When PrCu2Ge2 in I4/mmm, tetragonal is calculated with r²SCAN, the shear modulus is 60.8 GPa, the Young's modulus is 153 GPa, the Poisson ratio is 0.26, the density is 7.77 g/cm³, the hydrostatic bulk modulus is 106 GPa and the universal anisotropy index is 0.16. We ran r²SCAN on YScZnAl in F$\bar{4}$3m, cubic and found that its shear modulus is 46.9 GPa, its Young's modulus is 116 GPa, its Poisson ratio is 0.23, its density is 4.47 g/cm³, its hydrostatic bulk modulus is 72.7 GPa and its universal anisotropy index is 1.8. When La$_6$Ge$_2$SeS$_3$ in C2/m, monoclinic is calculated with r2SCAN+rVV10, the shear modulus is 41.8 GPa, the Young's modulus is 105 GPa, the Poisson ratio is 0.26, the density is 5.77 g/cm³, the hydrostatic bulk modulus is 72.7 GPa and the universal anisotropy index is 1.3. When CsCdF3 (Pm-3m) is measured, the shear modulus is 28.5 GPa (single crystal), the Poisson's ratio is 0.307 (perovskite (cubic), 298 K, Hill average from single-crystal constants, ultrasonic pulse), the density is 5.639 g/cm³ (perovskite (cubic), 298 K, X-ray) and the bulk modulus is 63.31 GPa (cubic perovskite, 298 K, adiabatic, from single-crystal elastic constants, ultrasonic pulse). We ran r²SCAN on cubic perovskite CsCdF3 in No. 221 and found that its shear modulus is 28.5 GPa, its Young's modulus is 74.6 GPa, its Poisson ratio is 0.31, its density is 5.60 g/cm³, its hydrostatic bulk modulus is 65.3 GPa and its universal anisotropy index is 0.28. When Sr$_2$AlTaO$_6$ in P4/mmm, tetragonal is calculated with r²SCAN, the shear modulus is 124 GPa, the Young's modulus is 304 GPa, the Poisson ratio is 0.23, the density is 6.61 g/cm³, the hydrostatic bulk modulus is 185 GPa and the universal anisotropy index is 0.06. In the lab, Ti7Br16 (orthorhombic, Pnnm) shows a density of 4.63 g/cm³ (single crystal). When Ti7Br16 in P21/c is calculated with r2SCAN+U+rVV10, the shear modulus is 12.2 GPa, the Young's modulus is 30.5 GPa, the Poisson ratio is 0.25, the density is 4.26 g/cm³, the hydrostatic bulk modulus is 20.1 GPa and the universal anisotropy index is 0.30. When ZrIrCuIn in F-43m is calculated with r²SCAN, the shear modulus is 45.5 GPa, the Young's modulus is 125 GPa, the Poisson ratio is 0.37, the density is 11.3 g/cm³, the hydrostatic bulk modulus is 167 GPa and the universal anisotropy index is 1.8. When ZrP$_2$S$_7$ in Fddd, orthorhombic is calculated with r2SCAN+rVV10, the shear modulus is 14.4 GPa, the Young's modulus is 34.7 GPa, the Poisson ratio is 0.20, the density is 2.62 g/cm³, the hydrostatic bulk modulus is 17.9 GPa and the universal anisotropy index is 1.3. When Ba$_2$GdNbO$_6$ in Fm$\bar{3}$m, cubic is calculated with r²SCAN, the shear modulus is 77.6 GPa, the Young's modulus is 198 GPa, the Poisson ratio is 0.27, the density is 6.67 g/cm³, the hydrostatic bulk modulus is 145 GPa and the universal anisotropy index is 0.38. We ran r2SCAN+rVV10 on C5H6AgN3O2 in No. 43 and found that its shear modulus is 12.0 GPa, its Young's modulus is 30.7 GPa, its Poisson ratio is 0.28, its density is 2.22 g/cm³, its hydrostatic bulk modulus is 16.4 GPa and its universal anisotropy index is 3.3. When ScNb2 in I4/mmm is calculated with r²SCAN, the shear modulus is 33.3 GPa, the Young's modulus is 90.2 GPa, the Poisson ratio is 0.36, the density is 6.35 g/cm³, the hydrostatic bulk modulus is 104 GPa and the universal anisotropy index is 2.0. We ran r²SCAN on Ca$_3$TaNb$_3$N$_8$ in R$\bar{3}$m, rhombohedral and found that its shear modulus is 134 GPa, its Young's modulus is 324 GPa, its Poisson ratio is 0.21, its density is 6.03 g/cm³, its hydrostatic bulk modulus is 183 GPa and its universal anisotropy index is 0.25. We ran r2SCAN+U on GaCrWO6 in P42nm and found that its shear modulus is 114 GPa, its Young's modulus is 293 GPa, its Poisson ratio is 0.29, its density is 7.14 g/cm³, its hydrostatic bulk modulus is 229 GPa and its universal anisotropy index is 1.4. When Ca$_3$SnF$_2$ in Cmcm, orthorhombic is calculated with r²SCAN, the shear modulus is 28.3 GPa, the Young's modulus is 70.4 GPa, the Poisson ratio is 0.24, the density is 3.35 g/cm³, the hydrostatic bulk modulus is 44.8 GPa and the universal anisotropy index is 0.29. When C4H4CuN4O6 in Pmna is calculated with r2SCAN+rVV10, the shear modulus is 14.0 GPa, the Young's modulus is 36.1 GPa, the Poisson ratio is 0.29, the density is 2.28 g/cm³, the hydrostatic bulk modulus is 26.7 GPa and the universal anisotropy index is 5.0. When Zr2AuN in Cmcm is calculated with r²SCAN, the shear modulus is 84.1 GPa, the Young's modulus is 218 GPa, the Poisson ratio is 0.30, the density is 10.2 g/cm³, the hydrostatic bulk modulus is 179 GPa and the universal anisotropy index is 0.64.